Al2Ga2Se5Te (P1) by PET-MAD-S 1.6+D3(BJ) (machine-learned potential) → arithmetic mean of the Voigt and Reuss shear moduli 21.79 GPa, isotropic Young's modulus in the Voigt–Reuss–Hill (VRH) scheme 53.76 GPa, maximum phonon frequency at Γ (simulation cell) 409.5 cm^-1, enthalpy of mixing ΔH_mix from the Cc end members GaAlSe3 and GaAlTe3 2.216 meV/atom, Poisson's ratio (Voigt–Reuss–Hill average) 0.233, polycrystalline longitudinal elastic wave velocity v_l 3.706 km s⁻¹
AgTa2 (P4/nmm) by MACE-MPA-0 (machine-learned potential) → arithmetic mean of the Voigt and Reuss shear moduli 42.77 GPa, isotropic Young's modulus in the Voigt–Reuss–Hill (VRH) scheme 115.4 GPa, elastic stiffness constant C11 198.0 GPa, elastic stiffness constant C12 148.3 GPa, elastic stiffness constant C13 106.4 GPa, elastic stiffness constant C33 119.0 GPa
alpha-beryllium oxide by DFT (PBEsol) → arithmetic mean of the Voigt and Reuss shear moduli 154.1 GPa, isotropic Young's modulus in the Voigt–Reuss–Hill (VRH) scheme 373.8 GPa, elastic stiffness constant C11 435.5 GPa, elastic stiffness constant C12 125.1 GPa, elastic stiffness constant C13 89.36 GPa, elastic stiffness constant C33 474.3 GPa [lab value: shear modulus 162 GPa, Young's modulus 345 GPa (ceramic, 99.5% pure), C11 470 GPa (bromellite), C12 126.5 GPa (single crystal, 300 K), C13 88 GPa (bromellite), C33 491.6 GPa (bromellite, single crystal)]
AgBaBiS2Se (Pm) by MACE-MPA-0+D3(BJ) (machine-learned potential) → arithmetic mean of the Voigt and Reuss shear moduli 19.70 GPa, isotropic Young's modulus in the Voigt–Reuss–Hill (VRH) scheme 51.25 GPa, maximum phonon frequency at Γ (simulation cell) 243.2 cm^-1, enthalpy of mixing ΔH_mix from the P21/m end members BaAgBiSe3 and BaAgBiS3 12.31 meV/atom, Poisson's ratio (Voigt–Reuss–Hill average) 0.301, polycrystalline longitudinal elastic wave velocity v_l 3.350 km s⁻¹